DFT results

Mg₂Ni₃Sn₂ (space group R3m)
functional: r2SCAN+rVV10
bulk modulus: 110 GPa

Sr4PdO6 (space group R-3c)
functional: Boltzmann equation in r2SCAN
fraction of the phonon thermal conductivity carried by interband tunneling at 300 K (r2SCAN BTE): 10.39 %
maximum-to-minimum directional phonon thermal conductivity ratio at 300 K from the r²SCAN functional: 1.29
lowest directional κL at 300 K (r2SCAN): 3.45 W/m-K
average frequency-normalised phonon broadening at 300 K at the r2SCAN level: 1.9 %
lattice thermal conductivity (κxx + κyy + κzz)/3 at 300 K (r2SCAN, BTE): 3.79 W/m-K

IrAl2Si2 (space group C2/m)
functional: r²SCAN
γ_min for Γ-point modes with ω > 50 cm⁻¹: -0.60
Gruneisen parameter of the highest-frequency Gamma-point phonon: 1.73
dω/dP of the highest-frequency Γ-point mode: 5.23 cm⁻¹ per GPa
highest zone-centre vibrational wavenumber excluding the longitudinal-optical (LO) shift: 440 cm^-1
Raman pressure coefficient ∂ω/∂p (highest-frequency Raman line): 5.23 cm⁻¹ per GPa
bulk modulus under hydrostatic pressure: 146 GPa

MgRh₂ (space group P6₃/mmc)
functional: r2SCAN+rVV10
magnetization M: 0.00 μ_B/atom

Zr3Te2 (space group I4/mmm)
functional: r2SCAN, from the optical spectrum
plasma frequency of the conduction electrons: 2.96 eV

barium metasilicate (BaSiO₃) (space group R3̄m), temperature: 300, mass of: O, mass: 1.0
functional: Boltzmann equation in r2SCAN, with O's mass set to 1
Tr(κph)/3 at T = 300 K from the phonon Boltzmann equation at the r2SCAN level, with one atomic species assigned a different mass: 9.10 W/m-K
largest eigenvalue of κ_lat (r2SCAN, phonon BTE, T = 300 K, one element's mass altered): 12.05 W/m-K
lattice thermal conductivity along the least conductive direction at 300 K (BTE, r2SCAN, one element's atomic mass modified): 7.62 W/m-K
ratio of κph along the most conductive direction to that along the least conductive at 300 K with one element assigned a different mass (Boltzmann transport, r²SCAN meta-GGA): 1.58
isotopically pure average lattice thermal conductivity at 300 K (r2SCAN, BTE, one element's mass changed): 9.20 W/m-K
mean fractional linewidth ⟨Γ/ω⟩ at T = 300 K from the phonon BTE (r2SCAN, one element assigned a different mass): 3.94 %

Ba₄Ge₂Se₃Te₅ (space group P1)
functional: r2SCAN+rVV10
volumetric mass density: 5.35 g/cm³
formation energy with respect to competing phases: 14 meV atom⁻¹
cohesive energy: 4.08 eV/atom

Ag3In2 (space group P-3m1), (11-20) surface
functional: r²SCAN
E_surf: 0.78 J/m2

CFe₃Mo₃ (space group Fd3̄m), (100) face
functional: r²SCAN
E_surf: 3.13 J/m2

GeOTi₃ (space group Cmcm), spin-orbit: if heavy
functional: r²SCAN
intrinsic (phonon-limited) resistivity along the easy transport direction at 300 K: 37.33 μΩ-cm
ratio of the largest to the smallest principal resistivity: 2.28
Ziman resistivity ρe-ph at T = 77 K (r²SCAN plus SOC correction, if any): 4.37 μΩ-cm
r2SCAN phonon-limited temperature coefficient of resistivity α at 300 K with any correction for spin-orbit coupling: 0.411 % per K
Drude relaxation time at 300 K (r2SCAN, with any spin-orbit correction): 12.0 fs
plasma frequency (r2SCAN, with any SOC correction): 2.92 eV

TaAl (space group Cmmm), (010) surface
functional: r²SCAN
vacuum work function: 4.12 eV

CoNbSn (space group F4̄3m)
functional: r²SCAN
volumetric mass density: 8.62 g/cm³
formation energy with respect to competing phases: -157 meV atom⁻¹
cohesive energy: 5.11 eV/atom
experimental value: density = 8.54 g/cm³ (MgAgAs type, X-ray density)

CdS₄Zn₃ (space group P4̄3m)
functional: DD-RSH-CAM with spin-orbit coupling
calculated electronic band gap: 3.57 eV
experimental value: Cd0.25Zn0.75S (alloy, P63mc): band gap = 3.2 eV (film, optical absorption)

Mo₁₃Nb₃ (space group R3̄m)
functional: r²SCAN
cell volume per atom: 16.0 Å³/atom

GaNO₂Zn₂ (space group P6₃mc)
functional: r²SCAN
bulk modulus: 166 GPa

ClO₄RbSZn (space group P2₁/c)
functional: r²SCAN
bulk modulus: 20 GPa